DFT results

[r²SCAN] AlGaN₂ in P3m1, on the lattice of InAlN2: calculated minimum direct energy gap = 1.988 eV
[PET-OMat-S (machine-learned potential)] CInTaZr in P-6m2 (remark: without LO-TO splitting): highest phonon wavenumber at q = 0 (without LO–TO splitting) = 621 cm⁻¹
[GW (G0W0@PBE)] YNbO4 in P-4m2: calculated band gap E_g = 2.76 eV [observed: YNbO4 (monoclinic fergusonite, C2/c): band gap 4.55 eV (powder, UV-vis diffuse reflectance)]
[PET-OMat-S (machine-learned potential)] La2ScAlO6 in Pm: softest optical mode frequency at q = 0 (negative if unstable) = 80.79 cm⁻¹